First-principles data

Crystal; Symmetry; Case; lab value; Functional; Result
delafossite AgInO2; R-3m; -; volume = 14.63 Å³/atom (diffraction); PET-MAD-S 1.6 (machine-learned potential); mean atomic volume 14.7 Å3/atom
post-perovskite IrCaO3; -; +0.5% equibiaxial strain in (001); unstrained IrCaO3 (Cmcm): saturation moment per atom = 0.008 μB (polycrystal, 5 K, SQUID magnetometry); PBE; magnetization M 0.15 μB/atom